PBE+D3(BJ) predicts that AgGaCl4 in C2/m has a hole mass (harmonic mean over directions) of 1.496 m_e. LAK predicts that 4H-Si has a volume of 20.4 Å³ per atom. Measurements on Si (Fd-3m) find a volume of 20.02 Å³/atom (300 K, diffraction).